crystal & space group & theory & remark & result & experiment \\
\hline
orthorhombic TbBS3 & Pna2_1 & HSE06 & 4f levels left out & calculated smallest direct gap 3.37 eV & - \\
monoclinic NaPSe2 & Pm & r²SCANh & - & calculated smallest direct gap 0.51 eV; density 3.54 g/cc & - \\
tetragonal K2TlInTe4 & I-42m & PBEsol & - & calculated smallest direct gap 0.61 eV & - \\
hexagonal NaScS2 & P6_3/mmc & HSE06 & - & calculated smallest direct gap 3.46 eV & - \\
ReO3-type MoO3 & Pm-3m & HSE06 & - & calculated smallest direct gap 1.94 eV & MoO3 (orthorhombic alpha-MoO3, Pnma): smallest direct gap = 3.2 eV (nanostructure, diffuse reflectance spectroscopy) \\
orthorhombic SnClF & Pnma & HSE06 & - & calculated smallest direct gap 4.22 eV & - \\
rhombohedral Li2HCl3 & R-3m & HSE06 & - & calculated smallest direct gap 7.15 eV & - \\
monoclinic K2AgAs3Se6 & P2_1/c & HSE06 & - & calculated smallest direct gap 2.20 eV & - \\
trigonal Tl2HgZnS4 & P3m1 & HSE06 & - & calculated smallest direct gap 1.12 eV & - \\
tetragonal WOBr4 & I4 & HSE06 & - & calculated smallest direct gap 1.81 eV & - \\
rhombohedral K2Pb2Se3 & R3 & HSE06 & - & calculated smallest direct gap 2.26 eV & - \\
orthorhombic K2TeI2Cl4 & Pnnm & HSE06 & - & calculated smallest direct gap 2.49 eV & - \\